First-principles data

DFT (PBEsol) predicts that ordered Hg0.5Zn0.5S in R3m has a mean electron effective mass of 0.06 m_e.
PBE+D3(BJ) predicts that La3Pb in Pm-3m has a calculated band gap of 0.0 eV.
PBE+D3(BJ) gives gold monoselenide in Fm-3m a volume of 20 Å³/atom. Measurements on AuSe (C2/m) find a volume of 23.11 Å³/atom (diffraction).
SevenNet-0 (machine-learned potential) predicts that Ba2TiVO6 in P4/mmm has a volume of 13 Å³/atom.
WC gives HfSn in R-3m a formation energy of -0.2 eV/atom.
GFN1-xTB (tight binding) gives ordered Ga0.5Al0.5P in P3m1 (+3% axial strain in the [0001] direction) a volume of 22 Å³/atom.
SevenNet-l3i5+D3(BJ) (machine-learned potential) predicts that copper diphosphide in P2_1/c (under biaxial strain of -0.5% in the (010) plane) has a volume of 15 Å³/atom. As measured, unstrained CuP2 (P21/c) has a volume of 16.14 Å³/atom (diffraction).
rev-vdW-DF2 predicts that ferric chloride in P6_3/mcm has a lattice constant a of 5.914 Å, a lattice constant c of 5.541 Å, a density of 3.209 g/cm³ and a mean distance to the nearest neighbour of 2.253 Å. Experimentally, FeCl3 (R-3) has a density of 2.9 g/cm³ (given as specific gravity).
r2SCAN meta-GGA gives B2 CoFe a density of states within about 0.2 eV of the Fermi level of 0.346 states/eV per atom, a mean Fermi velocity of 6.612 10⁵ m/s, a spin polarisation near the Fermi level of -24.49 % and a largest spin moment on one atom of 3.027 μB. When it is measured, the ordered moment is 2.9 μB (for Fe).
GFN1-xTB (tight binding) predicts that hcp iridium has a volume of 15 Å³/atom. In experiments on Ir (Fm-3m), the volume is 14.15 Å³/atom (diffraction).
PET-OMat-S (machine-learned potential) gives Li2FeP2Te6 in P312 (remark: without LO-TO splitting) a highest zone-center phonon frequency of 399 cm-1.
DFT-LDA gives Cs6OCl4 in R-3c (-1% axial strain in the [0001] direction) a mean electron effective mass of 0.36 m_e.
DFT (PBEsol) predicts that Pb2HfNbO6 in P4/mmm has a lattice constant a of 4.078 Å, a lattice constant c of 8.169 Å, a density of 9.554 g/cm³, a mean distance to the nearest neighbour of 2.196 Å, a shortest distance from O to its first shell of neighbours of 2.004 Å and a longest distance from O to its first shell of neighbours of 2.081 Å.
SevenNet-0+D3(BJ) (machine-learned potential) gives BaSr2MgGe2O8 in P-3m1 a lowest optical phonon at the zone centre (negative if imaginary) of -92.99 cm⁻¹.
PET-MAD-S 1.6 (machine-learned potential) gives MgSn2O5 in Cmcm (at 5 GPa) a volume of 13 Å³/atom.
r2SCAN meta-GGA gives FeNiB2 in Amm2 (+1% axial strain in the [010] direction) a net magnetic moment of 0.4 μB/atom.